Simulation summary

r²SCAN gives Sn2VTaSb2 (No. 22) a maximum local moment m_max of 1.50 μB, a saturation magnetization of 0.00 T, a Fermi-level spin polarization magnitude of 0.00 % and an energy change from FM to the most stable non-FM ordering of -60 meV per magnetic atom.
r2SCAN+U predicts that Cu2V2O7 (P21/c) has a maximum local moment m_max of 0.72 μB, a saturation magnetization of 0.00 T and an energy change from FM to the most stable non-FM ordering of -7 meV per magnetic atom. In experiments on Cu2V2O7 (Fdd2), the ordered moment is 0.84 μB (for Cu, 5 K, neutron powder diffraction).
r²SCAN predicts that Mo4RhCr3Cu6O24 (No. 15) has a maximum local moment m_max of 2.21 μB, a saturation magnetization of 0.09 T and an energy change from FM to the most stable non-FM ordering of -16 meV per magnetic atom.
r²SCAN gives MoNaF4 (No. 14) a maximum local moment m_max of 1.13 μB, a saturation magnetization of 0.00 T and an energy change from FM to the most stable non-FM ordering of -144 meV per magnetic atom.
r²SCAN predicts that WFeO4 (No. 13) has a maximum local moment m_max of 3.50 μB, a saturation magnetization of 0.63 T, a Fermi-level spin polarization magnitude of 100 % and an energy change from FM to the most stable non-FM ordering of 5 meV per magnetic atom. Measurements on WFeO4 (P2/c) find an ordered moment of 4.75 μB (for Fe, at 30 K, by neutron diffraction, on a powder).
r2SCAN+U+rVV10 predicts that Fe6CO2F18 (No. 164) has a maximum local moment m_max of 4.09 μB, a saturation magnetization of 0.00 T and an energy change from FM to the most stable non-FM ordering of -113.2 meV per magnetic atom.
r²SCAN gives AlBeCoFe (No. 99) a maximum local moment m_max of 2.54 μB, a saturation magnetization of 0.66 T, a Fermi-level spin polarization magnitude of 31 % and an energy change from FM to the most stable non-FM ordering of 34.3 meV per magnetic atom.
r²SCAN predicts that PdF2 (No. 205) has a maximum local moment m_max of 1.36 μB, a saturation magnetization of 0.00 T and an energy change from FM to the most stable non-FM ordering of -90 meV per magnetic atom.
r2SCAN+U gives VSm2O5 (No. 62) (remark: 4f moments left out) a maximum local moment m_max of 0.72 μB, a saturation magnetization of 0.00 T and an energy change from FM to the most stable non-FM ordering of -4 meV per magnetic atom.
r2SCAN+U predicts that Na10Cu5Ti4GeO20 (C2/m) (remark: the magnetic order is undecided) has a maximum local moment m_max of 0.69 μB, a saturation magnetization of 0.14 T and an energy change from FM to the most stable non-FM ordering of 0.0 meV per magnetic atom.
r²SCAN gives V3Ta3C (No. 123) a maximum local moment m_max of 0.69 μB, a saturation magnetization of 0.00 T, a Fermi-level spin polarization magnitude of 0.00 % and an energy change from FM to the most stable non-FM ordering of -7 meV per magnetic atom.
r²SCAN gives Ti2AgGdO6 (No. 36) a maximum local moment m_max of 6.87 μB, a saturation magnetization of 0.00 T and an energy change from FM to the most stable non-FM ordering of -1 meV per magnetic atom.